Calculated properties

Calculations on GeSb2Se4 (space group No. 160) with rev-vdW-DF2 yield an a-axis lattice constant of 4.023 Å and a lattice parameter c of 38.92 Å.

Calculations on MoNbSe2Te2 (space group No. 187) with rev-vdW-DF2 yield an a-axis lattice constant of 3.502 Å and a lattice parameter c of 13.31 Å.

In experiments on HgTi3 (Pm-3n), a = 5.188 Å (Cr3Si type). With GGA-PBE, we obtain for A15 HgTi3 (space group No. 223) an a-axis lattice constant of 5.195 Å.

With GGA-PBEsol, we obtain for N substituting for O in PdCoOS (space group R3m) (1 in 7) an a-axis lattice constant of 3.008 Å, a lattice parameter c of 19.12 Å, a mean distance between the dopant and its 4 nearest neighbours of 1.906 Å and a relative change in volume per atom of -0.367 %.

Calculations on BaSrTi2O6 (space group R3m) with GGA-PBE yield an a-axis lattice constant of 5.653 Å and a lattice parameter c of 13.93 Å.

Calculations on a (001) film of CaCl2 (about 10 Å thick) with GGA-PBEsol yield an a-axis lattice constant of 6.176 Å, a cell length b of 6.412 Å, a mean nearest-neighbor separation of 2.639 Å and a thickness excluding van der Waals radii of 8.388 Å.

As measured, Ta2Si (I4/mcm) has a = 6.157, c = 5.04 Å (CuAl2 type). Calculations on Ta2Si (space group I4/mcm) with r²SCAN yield an a-axis lattice constant of 6.172 Å and a lattice parameter c of 5.054 Å.

Calculations on ReRu3 (space group P63/mmc) with GGA-PBEsol yield an a-axis lattice constant of 5.414 Å, a lattice parameter c of 4.282 Å, a crystal density of 14.95 g/cm³, a mean nearest-neighbor separation of 2.649 Å and a closest atom–atom distance of 2.649 Å.

With GGA-PBEsol, we obtain for Al4As5In2N (space group No. 156) an a-axis lattice constant of 3.976 Å and a lattice parameter c of 19.54 Å.

Calculations on Al(Ga) in barium lanthanum gallium oxide BaLaGaO4 (space group No. 19) (1 in every 4 substituted) with GGA-PBE yield an a-axis lattice constant of 5.945 Å, a cell length b of 7.344 Å, a lattice parameter c of 10.05 Å, a mean distance between the dopant and its 4 nearest neighbours of 1.792 Å and a relative change in volume per atom of -0.771 %.

With GGA-PBEsol, we obtain for Fe(Si) (site 1 of 4) in GeN4Si2 (space group No. 6) (1 in every 8 substituted) an a-axis lattice constant of 7.781 Å, a cell length b of 2.986 Å, a lattice parameter c of 7.861 Å, a mean distance between the dopant and its 4 nearest neighbours of 1.831 Å and a relative change in volume per atom of 1.641 %.

With GGA-PBE, we obtain for In(Si) in C2HfSi (space group No. 160) (ε_biaxial = +2.25%, strain plane (0001) in the ordered-cell basis, doping level 1/7) an a-axis lattice constant of 3.384 Å, a lattice parameter c of 16.70 Å, a mean distance between the dopant and its 4 nearest neighbours of 2.330 Å and a relative change in volume per atom of 0.683 %.

In the lab, AlSb (cubic, F-43m) shows a density of 4.26 g/cm³ (298 K). With r2SCAN+D3(BJ), we obtain for aluminum antimonide (AlSb) (space group No. 166) an a-axis lattice constant of 3.336 Å, a lattice parameter c of 28.84 Å, a crystal density of 5.332 g/cm³, a mean nearest-neighbor separation of 2.793 Å and an average interlayer distance d of 9.614 Å.

With GGA-PBEsol, we obtain for Zn(Ag) (site 1 of 3) in intermetallic Li3Ag3Sn2 (space group No. 47) (16.7% Zn substitution) an a-axis lattice constant of 4.130 Å, a cell length b of 4.198 Å, a lattice parameter c of 7.992 Å, a mean distance between the dopant and its 12 nearest neighbours of 2.884 Å and a relative change in volume per atom of -0.493 %.

Calculations on In(Si) (site 2 of 2) in GeSi (space group No. 24) (1 in every 16 substituted) with r²SCAN yield an a-axis lattice constant of 5.560 Å, a cell length b of 5.560 Å, a lattice parameter c of 11.25 Å, a mean distance between the dopant and its 4 nearest neighbours of 2.563 Å and a relative change in volume per atom of 1.886 %.

Calculations on N substituting for O in alpha-quartz SiO2 (space group P3121) (5.56% N) with GGA-PBEsol yield an a-axis lattice constant of 4.965 Å, a lattice parameter c of 5.443 Å, a mean distance between the dopant and its 2 nearest neighbours of 1.704 Å and a relative change in volume per atom of 0.864 %.

Calculations on B substituting for Si in Ge2SiN4 (space group I-42d) (1 in 4) with r²SCAN yield an a-axis lattice constant of 6.685 Å, a lattice parameter c of 6.534 Å, a mean distance between the dopant and its 4 nearest neighbours of 1.597 Å and a relative change in volume per atom of -2.394 %.

Calculations on Se(P) (next to 6 Ba and 3 Li) in lithium barium phosphide LiBaP (space group No. 189) (16.7% Se substitution) with GGA-PBEsol yield an a-axis lattice constant of 7.567 Å, a lattice parameter c of 4.517 Å, a mean distance between the dopant and its 9 nearest neighbours of 3.197 Å and a relative change in volume per atom of 0.257 %.

With GGA-PBEsol, we obtain for ScGaN2 (space group R-3m) an a-axis lattice constant of 3.105 Å and a lattice parameter c of 14.75 Å.

With GGA-PBE, we obtain for Pb3ZrTi2O9 (space group Pmm2) an a-axis lattice constant of 3.953 Å, a cell length b of 11.77 Å and a lattice parameter c of 4.628 Å.

With GGA-PBE, we obtain for Cl(S) in AlCuSSe (space group No. 8) (-2.25% biaxial strain in the (11-20) plane (indexed on the ordered cell), 25% Cl doping) an a-axis lattice constant of 6.573 Å, a cell length b of 4.163 Å, a lattice parameter c of 6.650 Å, a mean distance between the dopant and its 4 nearest neighbours of 2.889 Å and a relative change in volume per atom of 5.777 %.

Calculations on intermetallic NiCuAl2 (space group No. 123) with GGA-PBEsol yield an a-axis lattice constant of 2.890 Å and a lattice parameter c of 5.877 Å.

Calculations on Cd(Ga) in a sheet of indium gallium aluminum telluride InGa2Al3Te6 (1 in every 6 substituted) with GGA-PBE yield an a-axis lattice constant of 7.271 Å, a thickness excluding van der Waals radii of 5.179 Å, a mean distance between the dopant and its 4 nearest neighbours of 2.787 Å and a ΔA_atom/A_atom of 1.501 %.

With GGA-PBEsol, we obtain for Si(Al) in gallium aluminum arsenide GaAl2As3 (space group No. 71) (25% Si substitution) an a-axis lattice constant of 3.705 Å, a cell length b of 5.254 Å, a lattice parameter c of 11.28 Å, a mean distance between the dopant and its 6 nearest neighbours of 2.573 Å and a relative change in volume per atom of -0.761 %.

With PBE+D3(BJ), we obtain for CuSnO2 (space group P4mm) an a-axis lattice constant of 3.846 Å, a lattice parameter c of 4.137 Å, a crystal density of 5.814 g/cm³, a mean nearest-neighbor separation of 2.031 Å and an average interlayer distance d of 4.137 Å.

Calculations on Sr(La) (8-fold site) in intermetallic La5Pb3 (space group No. 193) (1 in every 20 substituted) with r²SCAN yield an a-axis lattice constant of 9.585 Å, a lattice parameter c of 7.174 Å, a mean distance between the dopant and its 8 nearest neighbours of 3.524 Å and a relative change in volume per atom of 0.415 %.

With GGA-PBEsol, we obtain for Pd(Ag) in fcc silver (1 in every 27 substituted) an a-axis lattice constant of 4.041 Å, a mean distance between the dopant and its 12 nearest neighbours of 2.845 Å and a relative change in volume per atom of -0.633 %.

With GGA-PBEsol, we obtain for the titanium tin sulfide TiSn3S8 (space group No. 166) an a-axis lattice constant of 7.314 Å and a lattice parameter c of 17.23 Å.

Calculations on Sn substituting for Ge (site 1 of 2) in PtPd3Ge2Si2 (space group Pm) (12.5% Sn) with r²SCAN yield an a-axis lattice constant of 5.718 Å, a cell length b of 3.577 Å, a lattice parameter c of 6.185 Å, a mean distance between the dopant and its 8 nearest neighbours of 2.736 Å and a relative change in volume per atom of 1.534 %.

With GGA-PBEsol, we obtain for HfO7SiY2 (space group No. 8) an a-axis lattice constant of 6.781 Å, a cell length b of 9.188 Å and a lattice parameter c of 5.177 Å.

Experimentally, ZrNi (Cmcm) has a = 3.268, b = 9.937, c = 4.101 Å (diffraction, on the paper's own axes). Calculations on B33 ZrNi (space group Cmcm) with GGA-PBE yield an a-axis lattice constant of 3.298 Å, a cell length b of 10.00 Å, a lattice parameter c of 4.075 Å, a crystal density of 7.411 g/cm³, a mean nearest-neighbor separation of 2.655 Å and a closest atom–atom distance of 2.629 Å.

Calculations on CGeSi2 (space group No. 186) with GGA-PBEsol yield an a-axis lattice constant of 3.412 Å and a lattice parameter c of 11.92 Å.